compound; space group; system; experimental value; functional; remark; result
MnP-type PdSi; Pnma; -; a = 5.65, b = 3.4, c = 6.15 Å (powder, X-ray diffraction, on the paper's own axes), density = 7.69 g/cm³; GGA-PBEsol; -; "a-axis length 5.545 Å; b lattice parameter 3.452 Å; unit cell dimension c 6.076 Å; density ρ 7.680 g/cc; nearest-neighbor distance averaged over all atoms 2.430 Å; shortest interatomic contact 2.430 Å"
Ga2AlP2As; Cm; (0 1 0) surface, thickness t = 5.9 Å; -; PBE0@PBE; -; calculated VBM–CBM gap 1.7 eV
Mn3Ge; P6_3/mmc; (0001) surface, thickness t = 8.3 Å; -; GGA-PBE; -; workfunction 4.5 eV
Ni3PdSi4; Pm; In substituting for Si (site 4 of 4), 12.5% In; -; GGA-PBE; -; mean density of states in a window of roughly ±0.4 eV centred on E_F 0.308 states/eV per atom
GaBP2; P3m1; -; -; HSE06@PBE; doubtful; "calculated max. energy gap near E_F 1.111 eV; calculated occupied-unoccupied gap 1.111 eV"
Na3ScCl6; P21/c; In substituting for Sc, 1 in 4; -; r2SCANh; -; "calculated max. energy gap near E_F 5.237 eV; calculated occupied-unoccupied gap 5.237 eV"
KNaLi2Te2; Pmma; (1 1 0) surface, thickness t = 4.6 Å; -; PBE+D3(BJ); -; valence band maximum below the vacuum level 3.9 eV
SnSiO4; C222_1; (1 1 0) surface, thickness t = 15.3 Å; -; SevenNet-l3i5 (machine-learned potential); -; specific surface energy 0.4 J m⁻²
Li2AgIn2; R3m; neutral antisite lithium on the indium sublattice (Li_In) (next to 4 Ag, 3 In and 7 Li), 35-atom host supercell; -; r²SCAN; -; "average outward movement of the atoms coordinating the defect site -0.077 Å; maximum atomic displacement in the host lattice 0.370 Å"
1T-HfS2; P-3m1; two-dimensional structure, 3 monolayers; -; MS2; -; valence band maximum below the vacuum level 6.6 eV
GeSiN2O; P2_1; (1 0 0) surface, thickness t = 9.6 Å; -; LDA; -; E_vac − E_CBM 4.3 eV
L12 Pd3Fe; -; -; ordered moment = 2.72 μB (Cu3Au type, for Fe, ordered state); GGA-PBEsol; -; "average Fermi velocity 2.936 10⁵ m/s; electron spin polarization in an energy window around E_F -47.71 %; max. atomic spin moment m_s 3.248 μ_B"
SiO2; -; (100)-oriented film, roughly 8 Å in thickness, outermost O sites occupied by Se; -; GGA-PBEsol; doubtful; mean density of states in a window of roughly ±0.2 eV centred on E_F 0.105 states/eV per atom
hexagonal WSi2; -; -; -; HSE; -; calculated E_g (direct) 1.171 eV
IrPtSi2; Pmn2_1; (1 0 0) surface, thickness t = 7.1 Å; -; MS2; -; workfunction 5.0 eV
MgCd4SSe4; Imm2; (100) surface, 4.3 Å film; -; GGA-PBEsol; -; calculated VBM–CBM gap 2.0 eV
AuCuSn2; Imm2; -; -; GGA-PBEsol; -; "a-axis length 4.269 Å; b lattice parameter 10.49 Å; unit cell dimension c 7.298 Å; density ρ 10.12 g/cc; nearest-neighbor distance averaged over all atoms 2.640 Å; shortest interatomic contact 2.472 Å"
KYS2; R-3m; (11-20) surface, thickness t = 4.1 Å; -; GGA-PBE; -; E_vac − E_CBM 2.3 eV
Ge2SeS3; C2; -; -; r2SCAN+D3(BJ); -; calculated VBM–CBM gap 2.4 eV
PtNiGeSi; P2_1/m; -; -; r2SCAN+rVV10; -; cell volume per atom 14 Å³/atom
Na3BiSe4; I-43m; neutral Bi vacancy, 32-atom cell, from the pure elements; -; PET-OMat-S+D3(BJ) (machine-learned potential); -; energy of formation 0.8 eV
Ga3Al3P5As; P1; Sn substituting for Al (next to 2 As and 2 P), 1 in 6; -; MACE-MPA-0 (machine-learned potential); -; substitutional energy 1.2 eV
4H-Au; -; -; Au (Fm-3m): volume = 16.88 Å³/atom (293 K, diffraction); GGA-PBE; -; cell volume per atom 18 Å³/atom
NaAlGe; P4/nmm; -; volume = 21.46 Å³/atom (diffraction); SevenNet-l3i5 (machine-learned potential); -; cell volume per atom 22 Å³/atom
KLaTi2O6; P4/mmm; -; -; vdW-DF2; -; "calculated max. energy gap near E_F 1.957 eV; calculated occupied-unoccupied gap 1.957 eV"
YSc2In2N5; Imm2; -; -; r2SCAN+rVV10; -; heat of formation -1.3 eV/atom
Zr2NiP; P2_1/m; -; -; GGA-PBE; -; heat of formation -1.0 eV/atom
SnHfO3; R-3; two-dimensional structure, 2 monolayers; -; r2SCAN+rVV10; -; electron effective mass 0.87 mₑ
SnTe; R-3m; neutral Sn-on-Te antisite, under +0.75% of biaxial strain in the (0001) plane, 32-atom cell; -; GGA-PBEsol; -; "average outward movement of the atoms coordinating the defect site -0.090 Å; maximum atomic displacement in the host lattice 0.090 Å"
CuSn4; Ccce; -; -; r²SCAN; -; wavenumber of the lowest-lying optical phonon at the Brillouin zone centre (negative if imaginary) 36.12 1/cm
WMoS2Se2; Pm; two-dimensional structure, 3 monolayers; -; PBE+D3(BJ); -; "nearest-neighbor distance averaged over all atoms 2.446 Å; geometric thickness (center to center of the outermost atoms) 15.73 Å; average interlayer distance d 6.237 Å"
Si3CGe2; P3m1; (11-20) surface, thickness t = 5.4 Å; -; GGA-PBE; -; mean density of states in a window of roughly ±0.2 eV centred on E_F 0.410 states/eV per atom